C6H8BaO10S2 (P-1): calculated and measured properties

Volume
- calculated, r2SCAN+rVV10: 10.55 Å³/atom
- experiment: 10.71 Å³/atom (193 K, diffraction)